Simulation summary

r²SCAN+rVV10 gives L12-ordered CuAu₃(100) on cubic titanium carbide (100) an interfacial work of separation of 2.61 J/m^2, a shortest nearest-neighbor distance across the interface of 1.95 Å and a ΔΦ (CuAu₃ relative to TiC) of 0.329 eV.
r²SCAN+rVV10 with HSE06 band edges predicts that R-3m LaCuO2(01-12) on C2/m Ga2O3(100) has a ΔEv (LaCuO₂ relative to Ga₂O₃) of 1.68 eV and a ΔEc (LaCuO₂ relative to Ga₂O₃) of 1.33 eV.
HSE06 with r²SCAN's spin-orbit shift gives 1L-tin monosulfide/1L-SnSb₂Te₄ a calculated energy gap of SnSb₂Te₄ of 0.585 eV and a calculated energy gap of SnS of 2.13 eV.
r²SCAN+rVV10 gives Ni(111) on Pb-ended PbTiO3(100) (tetragonal perovskite structure) (remark: this method failed a lab check: a work of adhesion's change between two substrates) an interfacial work of separation of 1.14 J/m^2, a Wad (capped at 2γ_metal) of 1.14 J/m^2 and a Young's contact angle of 123 degrees.
r²SCAN+rVV10 predicts that cubic strontium titanate (100) on cubic copper(I) bromide (100), lattice match 2 has an interfacial work of separation of 0.816 J/m^2, a shortest nearest-neighbor distance across the interface of 1.86 Å and an interface dipole Δ of -2.25 eV.
r2SCAN meta-GGA predicts that cubic perovskite MoBaO₃ has a formation enthalpy of -2.65 eV/atom. In experiments on MoBaO3 (Pm-3m), the formation enthalpy is -1228 kJ/mol, or -2.546 eV/atom (cubic perovskite, powder, 298.15 K, oxygen bomb calorimetry).
r²SCAN+rVV10 with HSE06 band edges gives monolayer PbI2 on Ni(100) (remark: the sheet didn't stay whole; this method failed a lab check: a barrier's change between two contacts, against spectra) a hole Schottky barrier of 1.42 eV.
r²SCAN+rVV10 predicts that trigonal hafnium disulfide (0001) on orthorhombic iron diphosphide (010) has an interfacial work of separation of 0.302 J/m^2, a shortest nearest-neighbor distance across the interface of 2.16 Å and an interface dipole Δ of 0.0608 eV.
r²SCAN+rVV10 predicts that cubic gallium arsenide (110) on rhombohedral indium fluoride (011̄2) has an interfacial work of separation of 0.838 J/m^2, a shortest nearest-neighbor distance across the interface of 1.90 Å and an interface dipole Δ of -0.386 eV.
r2SCAN meta-GGA gives DyAlCO [P63mc] (remark: 4f moments left out) a net spin moment of 0.00 μ_B/atom.
HSE06+SOC predicts that MgSe/MgSe0.875Te0.125 on MgSe(001) has a ΔEc (MgSe₀.₈₇₅Te₀.₁₂₅ relative to MgSe) of -0.00763 eV, a ΔEv (MgSe relative to MgSe₀.₈₇₅Te₀.₁₂₅) of -0.446 eV, a calculated energy gap of MgSe of 3.52 eV and a calculated energy gap of MgSe₀.₈₇₅Te₀.₁₂₅ of 3.07 eV.
r²SCAN+rVV10 predicts that CuPd(110) on TaC(001) (rock salt structure) has an interfacial work of separation of 2.86 J/m^2, a Wad (capped at 2γ_metal) of 2.86 J/m^2, a Young's contact angle of 62.4 degrees and an equilibrium interfacial distance d0 of 2.22 Å.
r2SCAN meta-GGA predicts that W on AlSb(110) has a specific interfacial energy of 1.69 J/m^2.
r²SCAN+rVV10 gives P-3m1 BaMg2Sb2(0001) on R-3c Ga2O3(0001) an interfacial work of separation of 2.32 J/m^2, a shortest nearest-neighbor distance across the interface of 2.15 Å and an interface dipole Δ of 0.304 eV.
r²SCAN+rVV10 with HSE06 band edges gives a rhombohedral magnesium titanate (011̄2)/cubic gallium phosphide (110) heterostructure a ΔEv (MgTiO₃ relative to GaP) of -2.90 eV and a ΔEc (MgTiO₃ relative to GaP) of 0.151 eV.
r²SCAN+rVV10 with HSE06 band edges gives Mo0.75W0.25Te2 on WTe2 (remark: this method failed a lab check: barrier for holes) a ΔEv (WTe₂ relative to Mo₀.₇₅W₀.₂₅Te₂) of 0.240 eV.